crystal & space group & case & lab value & method & remark & result \\
\hline
GeSiC2 & P-3m1 & - & - & DFT-LDA & - & calculated direct band gap 1.440 eV \\
willemite-II trisilicon tetranitride & - & - & Si3N4 (cubic spinel, Fd-3m): band gap 4.8 eV (powder, soft X-ray absorption and emission spectroscopy) & hybrid DFT (HSE06) & - & calculated direct band gap 5.667 eV \\
ilmenite cadmium metatitanate & R-3 & - & - & DFT (PBEsol) & - & conduction-band effective mass 2.00 mₑ \\
Mo2S2SeTe & P3m1 & -1% uniaxial strain along [11-20] & - & DFT-LDA & - & calculated direct band gap 0.632 eV \\
CdZnSSe & P3m1 & -1.2% biaxial strain in the (0001) plane & - & SevenNet-0 (machine-learned potential) & - & volume per atom 24.5 Å^3/atom \\
NaHTeO4 & P2_1/c & - & - & MACE-MPA-0 (machine-learned potential) & - & heat of formation -1.26 eV atom⁻¹ \\
aluminium nitride & - & under 10 GPa & AlN (wurtzite, P63mc) at ambient pressure: band gap 5.9 eV (300 K) & GW (G0W0 from PBE) & - & calculated E_gap 6.02 eV \\
TiW & Pm-3m & - & - & revPBE & doubtful: it includes the strain energy of another functional's geometry & heat of formation 0.11 eV atom⁻¹ \\
ordered Si0.5Sn0.5 & P6_3/mmc & - & - & GFN1-xTB (tight binding) & doubtful: it relaxed to a cell whose proportions differ from the given one's by over 8% & elastic stiffness constant C44 111.7 GPa; Poisson's ratio (Voigt–Reuss–Hill average) 0.353; longitudinal wave velocity of the polycrystalline aggregate 4.036 km s⁻¹; isotropic aggregate VS 1.924 km s⁻¹; Debye temperature (elastic) 242.0 K \\
ZrSiC2 & P3m1 & - & - & HSE06@PBE & - & calculated direct band gap 1.041 eV \\
Zn3Sn2O5 & Imm2 & - & - & DFT (PBE) & - & conduction-band effective mass 0.54 mₑ \\
Zn2MgO3 & Cmc2_1 & Cmc21 site ordering, fraction of unlike pairs = 56% & - & DFT (PBE) & - & ΔE relative to the Cmc21 ordered structure (33% unlike pairs) -2.755 meV per atom \\
NbBiBa2O6 & P4/mmm & under 2.5 GPa & - & r2SCAN+D3(BJ)-ATM & - & D(E) averaged from about 0.2 eV below to about 0.2 eV above EF 0.125 states/eV per atom \\
ReCrCa3Se7 & I4mm & - & - & DFT (PBE) & - & magnetic moment 0.31 μB/atom \\
ordered Mg0.5Hg0.5Se & P3m1 & - & - & DFT (PBEsol) & without LO-TO splitting & ω_max(Γ) 270 cm⁻¹ \\
ordered MgS0.6Se0.4 & I-4m2 & - & - & DFT-LDA & doubtful & hole conductivity effective mass (directional harmonic mean) 0.655 mₑ \\
Zr2HfC3 & I4/mmm & - & - & DFT (r2SCAN) & - & D(E) averaged from about 0.2 eV below to about 0.2 eV above EF 0.120 states/eV per atom \\
cubic perovskite barium metatitanate & - & under 3 GPa & BaTiO3 (Pm-3m) at ambient pressure: band gap 3.41 eV (thermal gap from high-temperature equilibrium conductivity (above 600 C), conductivity minimum vs PO2) & GW (G0W0 from PBE) & - & calculated direct band gap 3.172 eV \\
Bi6TeSe5 & P3m1 & biaxially strained by -1% in the (0001) plane & - & GFN1-xTB (tight binding) & - & strain energy 1.174 meV per atom; average in-plane stress (tensile positive) -0.680 GPa \\
SbAlP2 & R3m & - & - & DFT (PBE) & - & heat of formation -0.09 eV atom⁻¹ \\
Zn17La2 & R-3m & ε_[1-100] = +1.5%, uniaxial & - & DFT (r2SCAN) & - & D(E) averaged from about 0.4 eV below to about 0.4 eV above EF 0.251 states/eV per atom \\
germanium triphosphide & R-3m & under 2 GPa & - & PBEsol+D3(BJ) & - & calculated E_gap 0.00 eV \\
HgNI & P2_1/c & under 4 GPa & - & DFT (r2SCAN) & - & conduction-band effective mass 0.26 mₑ \\
rock-salt baria & Fm-3m & - & - & GLLB-SC & - & hole conductivity effective mass (directional harmonic mean) 1.046 mₑ \\